Calculated properties

Compound, Symmetry, Functional, Result, experiment
SrCaRh2Si2, P4mm, r2SCAN, colour CIELAB (L*) 74; colour CIELAB (a*) 1; colour CIELAB (b*) 15; colour CIELAB (C*) 15, -
PaOCl, R-3m, r2SCAN+rVV10, energy above hull 34 meV/atom; cohesive energy 6.56 eV/atom; density 7.57 g/cm³; formation energy with spin-orbit coupling -2.877 eV/atom, -
mercury hydroxyfluoride, P212121, r2SCAN shifted to the HSE06 gap, onset of direct absorption at 1 per μm 3.48 eV; calculated onset above band gap 0.65 eV; onset of direct absorption at 10 per μm 4.96 eV; direct absorption at 589 nm 0.00 per μm; efficiency of an ideal solar cell 0.5 μm thick by direct absorption 1.6 %, -
YbTaRu2, P4/mmm, r2SCAN, site moments (Yb) 0.52 μB, -
Ba2Ga2SiO7, P21, r2SCAN, energy of formation -2.80 eV/atom, -
MgZnGa4, P-1, r2SCAN, states at the Fermi level per eV per atom of its element (Zn 3d) 0.012; states at the Fermi level per eV per atom of its element (Ga 4s) 0.067; states at the Fermi level per eV per atom of its element (Ga 4p) 0.24, -
C12H13F3N2O5, P1, r2SCAN+rVV10, volume 9.0 Å³/atom, "volume 9.79 Å³/atom (293 K, diffraction)"
C7H4AsF7N4S3, P-1, r2SCAN+rVV10, mean electron mass 4.60 m_e, -